Calculated properties

compound  symmetry  lab value  functional  atomic volume [Å3/atom]
GdMnO3  Pnma  volume = 11.59 Å³/atom (diffraction)  r2SCAN+U+rVV10  11.5
potassium copper fluoride (K₇CuF₉)  R3m  -  r²SCAN  17.8
Tl2SnS3  Cmcm  Tl2SnS3 (C2/m): volume = 27.15 Å³/atom (diffraction)  r²SCAN  28.3
Cs₂Ni₂I₃Br₃  P6₃/mmc  -  r2SCAN+rVV10  33.0
cesium technetium chloride (CsTcCl₆)  C2/c  -  r2SCAN+rVV10  26.6
YBr3  R-3  -  r2SCAN+D4  35.3
intermetallic YMnAl  Amm2  -  r²SCAN  21.3
rhodium iridium platinum boride (Rh₂IrPt₆B)  R3m  -  r²SCAN  14.1
lead zinc tungstate  R3̄  -  HSE06  12.8
cubic scandium fluoride  -  volume = 16.15 Å³/atom (300 K, diffraction)  r²SCAN  16.5
AgHgTeI  Pmma  -  HSE06+D3  32.8
barium hydroxide  Imm2  Ba(OH)2 (P21/c): volume = 12.36 Å³/atom (50 K, diffraction)  r2SCAN+rVV10  13.5
sodium silver carbide (NaAgC₂)  P4/mmm  -  r²SCAN  18.5
HfI₂Br  Amm2  -  PBE0  44.5
LiCrO2  Fd-3m  LiCrO2 (R-3m): volume = 8.76 Å³/atom (diffraction)  PBE+U  9.0
YPt2Ga3  P6/mmm  -  r²SCAN  17.7
silver tantalum sulfide (AgTaS₃)  Cmcm  volume = 18.39 Å³/atom (diffraction)  HSE06  18.7
TbPt2Al  R-3m  -  PBE  18.2
lithium gold chromium oxide (LiAuCr₂O₄)  P3̄m1  -  r2SCAN+U  10.3
potassium gallium iodide (KGaI₂)  P4/mmm  -  r²SCAN  40.2
Li₂CoI₂Cl₂  Cmmm  -  r2SCAN+rVV10  23.6
TlTaS3  R-3  TlTaS3 (Pnma): volume = 22.97 Å³/atom (diffraction)  r2SCAN+rVV10  25.6
intermetallic YPtGa  Pnma  -  r²SCAN  19.4
MgAg4Al3  Im-3m  -  r²SCAN  16.4